Crystal  Space group  Functional  Mean atomic volume [Å³/atom]  experiment
RuIr  P-3m1  DFT-PBEsol  13.7  -
CoNi$_{3}$In$_{12}$  Amm2, orthorhombic  PET-OMat-S (machine-learned potential)  21.6  -
BaTeS2  P4mm  DFT (r2SCAN)  28.5  -
Fe$_{2}$P$_{2}$O$_{7}$  C2/m, monoclinic  DFT (r2SCAN)  10.9  Fe2P2O7 (P21/c): volume 10.37 Å³/atom (296 K, diffraction)
Ti$_{3}$TaCo$_{4}$Si$_{4}$  Pmm2, orthorhombic  PET-OMat-S (machine-learned potential)  13.1  -
MgAg$_{2}$SnTe$_{4}$  I$\bar{4}$2m, tetragonal  DFT (r2SCAN)  33.6  -
MgSn$_{2}$O$_{3}$  Pmmn, orthorhombic  HSE06+D3  17.3  -
LaBiO$_{2}$Te  I4mm, tetragonal  hybrid DFT (HSE06)  21.1  -
NiCuAl$_{2}$  Fm$\bar{3}$m, cubic  EAM (force field)  13.7  -
TaPt2Ni  F222  DFT (r2SCAN)  14.5  -
CsNaZnS$_{2}$  C2/c, monoclinic  DFT-PBEsol  25.7  -
Li$_{2}$YLuS$_{4}$  I$\bar{4}$m2, tetragonal  DFT (r2SCAN)  20.0  -